Calculated properties

formula; space group; case; theory; result; observed
Ti3GaC; Cmcm; -; WC; density of states within about 0.4 eV of the Fermi level 0.697 states/eV per atom; -
YGaCO; R-3m; lattice parameters set to ScGaCO values; DD-RSH-CAM; calculated band gap 1.5 eV; -
Ba8P4SO; C2/m; -; HSE; highest zone-centre vibration of the computed cell 343.4 cm⁻¹; -
CaB2GeO6; R-3; -; LDA; volume 10 Å³/atom; -
ScRh2PtB; P4/mmm; -; mBEEF; volume 14 Å³/atom; -
TiIr2Ga; P4/mmm; -; PBEsol+DMFT; calculated band gap 0.0 eV; -
Ag2PbSeTe2; Cmc21; -; BLYP; calculated band gap 0.0 eV; -
strontium metatantalate (SrTa2O6); P4/mmm; -; GGA-PBEsol; calculated smallest direct gap 2.678 eV; SrTa2O6 (orthorhombic, Pnma): band gap = 4.4 eV
Sc2S3; R-3; at 0.5 GPa; GGA-PBEsol; "lowest optical phonon at the zone centre (negative if imaginary) 123.9 cm⁻¹; mean electronic relative permittivity 8.302; long-wavelength refractive index (mean over directions) 2.881; birefringence (extraordinary less ordinary index) -0.129"; -
CuAg2SbTe4; Cmmm; -; r²SCAN; "density 7.541 g/cm³; mean distance to the nearest neighbour 2.858 Å; lattice constant a 8.284 Å; lattice constant b 11.67 Å; lattice constant c 4.152 Å; mean distance from Ag to its 6 nearest neighbours 2.931 Å"; -
Cd2MgS2Te; P3m1; -; GGA-PBEsol; volume 27 Å³/atom; -
chalcopyrite CuBSe2; -; -; GGA-PBEsol; "lowest optical phonon at the zone centre (negative if imaginary) 74.75 cm⁻¹; mean electronic relative permittivity 9.947; long-wavelength refractive index (mean over directions) 3.154"; -
Na2AsPS4; P1; -1% [001] uniaxial strain; HSE; calculated band gap 2.4 eV; -
MgZnO2; Cmmm; -; r²SCAN; calculated smallest direct gap 2.602 eV; MgZnO2 (alloy, P63mc): band gap = 4.5 eV (film)
Ba2Zn4Bi3P; C222; -; r²SCAN; "lattice constant a 7.162 Å; lattice constant b 10.51 Å; lattice constant c 7.002 Å; density 7.527 g/cm³; mean distance to the nearest neighbour 2.849 Å; shortest distance from P to its first shell of neighbours 2.585 Å"; -
PtNi2Cu3; P-6m2; -; MACE-MPA-0 (machine-learned potential); lowest optical phonon at the zone centre (negative if imaginary) 45.21 cm⁻¹; -
ZrHfS3Te; P3m1; (0001) biaxial strain, ε = +0.5%; rSCAN; calculated band gap 0.0 eV; -
MgRh5; R32; under 12 GPa; r²SCAN; lowest optical phonon at the zone centre (negative if imaginary) 127.4 cm⁻¹; -
cubic perovskite BaMoO3; -; -3% [111] uniaxial strain; r²SCAN; "lattice constant a 4.023 Å; density 7.179 g/cm³; mean distance to the nearest neighbour 2.171 Å; shortest distance from Mo to its first shell of neighbours 2.012 Å; longest distance from Mo to its first shell of neighbours 2.012 Å; mean transverse strain 0.904 %"; "unstrained BaMoO3 (cubic perovskite, Pm-3m): a = 4.04 Å; unstrained BaMoO3 (perovskite type, Pm-3m): density = 7.079 g/cm³ (X-ray cell volume)"
HfTiGe2O8; Cmm2; -; PET-MAD-S 1.6 (machine-learned potential); volume 10 Å³/atom; -
Cu2NiSn; P4/mmm; -; MACE-MPA-0 (machine-learned potential); bulk modulus 127 GPa; -
Ta2Ru; P-3m1; -; r2SCAN-L; density of states within about 0.2 eV of the Fermi level 0.383 states/eV per atom; -
Mg3V2O8; Cmce; +2.4% uniaxial strain along [001]; HSE; calculated band gap 5.0 eV; unstrained Mg3V2O8 (Cmce): optical gap = 3.85 eV (fundamental absorption boundary, optical absorption)
Cd2HgS2Te; Imm2; (010) biaxial strain, ε = +3%; HSE; "lattice constant a 4.464 Å; lattice constant b 12.65 Å; lattice constant c 6.274 Å; density 5.787 g/cm³; mean distance to the nearest neighbour 2.623 Å; shortest distance from Hg to its first shell of neighbours 2.599 Å"; -